We ran PBEsol on Fe6PtPd (No. 123) and found that its net magnetic moment μ is 2.06 μB/atom.
When Mn2CoPtNi4 (No. 25) is calculated with LDA, the net magnetic moment μ is 1.05 μB/atom.
When TaCo2Al (No. 123) is calculated with PBE, the net magnetic moment μ is 0.48 μB/atom. In the lab, TaCo2Al (Fm-3m) shows a saturation moment per atom of 0.375 μB.
We ran revTPSS on Hf2VN3 (No. 11) (FM) and found that its net magnetic moment μ is 0.23 μB/atom.